DFT results

Formula  Symmetry  System  Functional  Remark  Result  measured
PtSn3S4Se4  P3m1, trigonal  -  r²SCAN+D3(BJ)  -  a-axis length 7.425 angstrom; unit cell dimension c 5.861 angstrom; D_calc 5.907 g/cm³; avg. NN distance r_NN 2.522 angstrom  -
ordered W0.5Mo0.5Se2  Cm, monoclinic  pressurized to 4 GPa  HSE06+D3  -  a-axis length 12.53 angstrom; lattice parameter b 3.233 angstrom; unit cell dimension c 5.599 angstrom; D_calc 8.822 g/cm³; avg. NN distance r_NN 2.495 angstrom; shortest center-to-vertex distance in the W coordination polyhedron 2.493 angstrom  -
V2MoSi (vanadium molybdenum silicide)  P4_2/mmc, tetragonal  -  r²SCAN  -  a-axis length 4.709 angstrom; unit cell dimension c 4.840 angstrom; D_calc 6.990 g/cm³; avg. NN distance r_NN 2.434 angstrom  -
BaIrPdO6  P312  -2.4% biaxial strain in the (0001) plane  r²SCAN  -  a-axis length 5.103 angstrom; unit cell dimension c 5.921 angstrom; D_calc 6.615 g/cm³; avg. NN distance r_NN 2.012 angstrom; shortest center-to-vertex distance in the Pd coordination polyhedron 1.982 angstrom; d_max from Pd to its first coordination shell 1.982 angstrom  -
PtAg intermetallic  P-6m2, hexagonal  -  r²SCAN  -  a-axis length 2.788 angstrom; unit cell dimension c 4.785 angstrom; D_calc 15.61 g/cm³; avg. NN distance r_NN 2.788 angstrom  -
Cd2AsI  I-42d, tetragonal  -  HSE  -  a-axis length 6.513 angstrom; unit cell dimension c 12.99 angstrom; D_calc 5.145 g/cm³; avg. NN distance r_NN 2.707 angstrom; mean As–neighbor distance (4 nearest neighbors) 2.568 angstrom  -
Sc3In3Ga2N8 (scandium indium gallium nitride)  P2/m, monoclinic  (010) plane strained biaxially by -2.4%  r²SCAN  -  a-axis length 5.350 angstrom; lattice parameter b 6.474 angstrom; unit cell dimension c 5.411 angstrom; D_calc 6.885 g/cm³; avg. NN distance r_NN 2.182 angstrom; shortest center-to-vertex distance in the Sc coordination polyhedron 2.178 angstrom  -
Ti3Pt2PdZn2Al  Amm2  -  r²SCAN  -  a-axis length 2.823 angstrom; lattice parameter b 12.89 angstrom; unit cell dimension c 7.419 angstrom; D_calc 9.813 g/cm³; avg. NN distance r_NN 2.639 angstrom  -
Nb2Mo3 intermetallic  C2/m, monoclinic  -  r²SCAN  -  a-axis length 13.17 angstrom; lattice parameter b 4.510 angstrom; unit cell dimension c 2.799 angstrom; D_calc 9.558 g/cm³; avg. NN distance r_NN 2.747 angstrom; interaxial angle β in the conventional cell 98.14 deg  -
La4Cu3Ge (lanthanum copper germanide)  Pmm2, orthorhombic  -  GGA-PBEsol  -  a-axis length 4.148 angstrom; lattice parameter b 4.291 angstrom; unit cell dimension c 10.83 angstrom; D_calc 7.053 g/cm³; avg. NN distance r_NN 2.808 angstrom; shortest center-to-vertex distance in the La coordination polyhedron 3.027 angstrom  -
Ge3Si2C  I-4m2, tetragonal  (001) plane strained biaxially by -1%  r²SCAN  -  a-axis length 3.660 angstrom; unit cell dimension c 15.92 angstrom; D_calc 4.455 g/cm³; avg. NN distance r_NN 2.228 angstrom; shortest center-to-vertex distance in the C coordination polyhedron 2.124 angstrom; d_max from C to its first coordination shell 2.124 angstrom  -
CsRbCaCl4 (cesium rubidium calcium chloride)  I4mm, tetragonal  -  r²SCAN  -  a-axis length 5.353 angstrom; unit cell dimension c 16.94 angstrom; D_calc 2.738 g/cm³; avg. NN distance r_NN 2.879 angstrom  -
Bi3O4Br  P4/mmm, tetragonal  -  r²SCAN  -  a-axis length 3.949 angstrom; unit cell dimension c 9.350 angstrom; D_calc 8.781 g/cm³; avg. NN distance r_NN 2.433 angstrom  -
InAuI2 (indium gold iodide)  C2/m, monoclinic  -0.5% uniaxial strain parallel to [100]  r²SCAN  -  a-axis length 10.60 angstrom; lattice parameter b 6.167 angstrom; unit cell dimension c 5.869 angstrom; D_calc 5.835 g/cm³; avg. NN distance r_NN 2.683 angstrom; shortest center-to-vertex distance in the Au coordination polyhedron 2.599 angstrom  -
BiRbFr2H2F4  I4/mmm, tetragonal  -  r²SCAN  -  a-axis length 6.997 angstrom; unit cell dimension c 9.749 angstrom; D_calc 5.694 g/cm³; avg. NN distance r_NN 2.528 angstrom  -
SnGe4C  Imm2, orthorhombic  pressurized to 3 GPa  r²SCAN  -  a-axis length 3.784 angstrom; lattice parameter b 3.832 angstrom; unit cell dimension c 16.42 angstrom; D_calc 5.877 g/cm³; avg. NN distance r_NN 2.282 angstrom; avg. NN distance at the C site (4 neighbors) 2.199 angstrom  -
TeP2O6F2  P-3, trigonal  (0001) plane strained biaxially by +1%  HSE06+D3  -  a-axis length 5.265 angstrom; unit cell dimension c 6.728 angstrom; D_calc 3.326 g/cm³; avg. NN distance r_NN 1.574 angstrom; shortest center-to-vertex distance in the Te coordination polyhedron 2.135 angstrom; d_max from Te to its first coordination shell 2.135 angstrom  -
BiTeBr  P21/m  -  r²SCAN+D3(BJ)  -  a-axis length 7.458 angstrom; lattice parameter b 4.281 angstrom; unit cell dimension c 7.254 angstrom; D_calc 6.390 g/cm³; avg. NN distance r_NN 3.040 angstrom; mean Bi–neighbor distance (6 nearest neighbors) 3.061 angstrom  BiTeBr (P3m1): density = 6.65 g/cm³ (experimental density)
InGaAlSb3 (indium gallium aluminum antimonide)  Cc, monoclinic  -  r²SCAN  -  a-axis length 7.694 angstrom; lattice parameter b 13.34 angstrom; unit cell dimension c 7.693 angstrom; D_calc 5.147 g/cm³; avg. NN distance r_NN 2.687 angstrom; interaxial angle β in the conventional cell 109.5 deg  -
CaMn2Bi2 intermetallic  P-3m1, trigonal  -  r²SCAN  not the ground state  a-axis length 4.674 angstrom; unit cell dimension c 7.666 angstrom; D_calc 6.503 g/cm³; avg. NN distance r_NN 2.958 angstrom  a = 4.636, c = 7.635 Å (hexagonal Ce2SO2-type, single crystal, x-ray diffraction)
CaF2-type Al2Pt  -  -  r²SCAN  -  a-axis length 5.899 angstrom; D_calc 8.059 g/cm³; avg. NN distance r_NN 2.554 angstrom; mean Al–neighbor distance (4 nearest neighbors) 2.554 angstrom  a = 5.92 Å (cF12), density = 7.963 g/cm³ (X-ray)
smithsonite (ZnCO3)  R-3c  -  r²SCAN  -  a-axis length 4.650 angstrom; unit cell dimension c 14.96 angstrom; D_calc 4.459 g/cm³; avg. NN distance r_NN 1.449 angstrom; shortest center-to-vertex distance in the C coordination polyhedron 1.285 angstrom; d_max from C to its first coordination shell 1.285 angstrom  a = 4.653, c = 15.026 Å (smithsonite), density = 4.4 g/cm³ (hexagonal, 293 K)
Hf4PtPd intermetallic  P4/mmm, tetragonal  -  r²SCAN  -  a-axis length 3.289 angstrom; unit cell dimension c 10.69 angstrom; D_calc 14.59 g/cm³; avg. NN distance r_NN 2.871 angstrom  -
VCo3S4  P-43m  -  r²SCAN  -  a-axis length 5.100 angstrom; D_calc 4.457 g/cm³; avg. NN distance r_NN 2.200 angstrom  -
Ca4Co intermetallic  Pm-3m, cubic  -  r²SCAN  -  a-axis length 5.533 angstrom; D_calc 2.150 g/cm³; avg. NN distance r_NN 2.996 angstrom; mean Co–neighbor distance (6 nearest neighbors) 2.766 angstrom  -
Zr2BTe  P6_3/mmc, hexagonal  -  r²SCAN  -  a-axis length 3.661 angstrom; unit cell dimension c 13.38 angstrom; D_calc 6.861 g/cm³; avg. NN distance r_NN 2.586 angstrom  -
Sc3RuLi2 intermetallic  P4/mmm, tetragonal  -  r²SCAN  -  a-axis length 3.210 angstrom; unit cell dimension c 12.11 angstrom; D_calc 3.323 g/cm³; avg. NN distance r_NN 2.948 angstrom; mean Li–neighbor distance (14 nearest neighbors) 3.340 angstrom  -
Au4AgIn intermetallic  C2/m, monoclinic  -  r²SCAN  -  a-axis length 5.047 angstrom; lattice parameter b 8.940 angstrom; unit cell dimension c 5.032 angstrom; D_calc 15.48 g/cm³; avg. NN distance r_NN 2.919 angstrom; interaxial angle β in the conventional cell 107.3 deg  -
BaSrTiS4  P21/m  -  r²SCAN  -  a-axis length 6.869 angstrom; lattice parameter b 6.786 angstrom; unit cell dimension c 8.666 angstrom; D_calc 3.473 g/cm³; avg. NN distance r_NN 2.489 angstrom; interaxial angle β in the conventional cell 108.3 deg  -
CaSn intermetallic  Cmcm, orthorhombic  -  GGA-PBEsol  -  a-axis length 4.742 angstrom; lattice parameter b 11.45 angstrom; unit cell dimension c 4.327 angstrom; D_calc 4.491 g/cm³; avg. NN distance r_NN 3.062 angstrom  a = 4.81, b = 11.54, c = 4.35 Å (base-centered orthorhombic Cmcm, single crystal, single-crystal X-ray diffraction, on the paper's own axes)
Ca4LaB3O10  Cm  -  r²SCAN  -  a-axis length 8.147 angstrom; lattice parameter b 16.05 angstrom; unit cell dimension c 3.628 angstrom; D_calc 3.511 g/cm³; avg. NN distance r_NN 1.689 angstrom; interaxial angle β in the conventional cell 101.4 deg  a = 8.168, b = 16.081, c = 3.63 Å (X-ray diffraction, on the paper's own axes)
CuAu-ordered Ga0.5Al0.5N  -  pressurized to 6 GPa  r²SCAN  -  a-axis length 3.112 angstrom; unit cell dimension c 4.382 angstrom; D_calc 4.880 g/cm³; avg. NN distance r_NN 1.889 angstrom; shortest center-to-vertex distance in the Al coordination polyhedron 1.874 angstrom; d_max from Al to its first coordination shell 1.874 angstrom  -